ordered Sc0.5Ga0.5N (space group R-3m, No. 166) | PBE | ΔE_f -0.93 eV per atom
Ag2H6SeSO10 (space group P1, No. 1) | r2SCAN | ΔE_f -0.92 eV per atom
Sn3CGe2 (space group Cm) | PBEsol | ΔE_f 0.45 eV per atom
MnFe3 (space group P-6m2, No. 187) | LDA | ΔE_f -0.13 eV per atom
Al3PAs2 (space group Imm2, No. 44) | PBEsol+D3(BJ) | ΔE_f -0.42 eV per atom
Pb2Si6C7Ge (space group P3m1, No. 156) | MACE-MPA-0 (machine-learned potential) | ΔE_f 0.37 eV per atom
Zr4SSe7 (space group Pm) | rev-vdW-DF2 | ΔE_f -1.43 eV per atom
GdRh2Ni8Si2 (space group P4/nmm) | PBE+U | ΔE_f -0.40 eV per atom
Mo3ReS4Se4 (space group P-6m2) | PBE+D3(BJ) | ΔE_f -0.69 eV per atom
PbCaTi2O6 (space group P4/mmm, No. 123) | PBE | ΔE_f -2.69 eV per atom
CaIrO3-type Ga2O3 (space group Cmcm) | r2SCAN (remark: doubtful: it includes the strain energy of another functional's geometry) | ΔE_f -1.83 eV per atom; vs measured: Ga2O3 (C2/m): formation enthalpy = -1083.5 kJ/mol (298 K)
ZrCoAs (space group F-43m) | MACE-MPA-0 (machine-learned potential) | ΔE_f -0.82 eV per atom
CdMgGa4O8 (space group F-43m, No. 216) | LDA (remark: doubtful: it includes the strain energy of another functional's geometry) | ΔE_f -2.12 eV per atom
PbZn2N2 (space group P-3m1, No. 164) | PET-OMAD-S (machine-learned potential) | ΔE_f 0.26 eV per atom
Nb3Ga (space group Pm-3m) | PBE | ΔE_f -0.13 eV per atom
BiAsTe (space group P3m1, No. 156) | optB88-vdW (remark: doubtful: it includes the strain energy of another functional's geometry) | ΔE_f -0.02 eV per atom
Ti3Ta2Rh4Cu (space group P4mm, No. 99) | RPBE (remark: doubtful: it includes the strain energy of another functional's geometry) | ΔE_f -0.44 eV per atom
InGaPAs (space group R3m, No. 160) | LDA | ΔE_f -0.28 eV per atom
CdZnGe2O6 (space group R3, No. 146) | RPBE+D3 | ΔE_f -1.47 eV per atom
RbKZn2F6 (space group Fm-3m, No. 225) | vdW-DF2 | ΔE_f -2.92 eV per atom
NiW (space group R-3m, No. 166) | PBEsol | ΔE_f 0.24 eV per atom
ScAl2BSb4 (space group P3m1, No. 156) | PET-OMAD-S (machine-learned potential) | ΔE_f 0.10 eV per atom
Ag2H (space group P-3m1, No. 164) | LDA | ΔE_f 0.10 eV per atom
norsethite BaMgC2O6 (space group R-3m, No. 166), initial space group R-3m | PBE | ΔE_f -2.19 eV per atom; vs measured: formation enthalpy = -2351 kJ/mol (powder, 298.15 K, temperature dependence of the solubility product)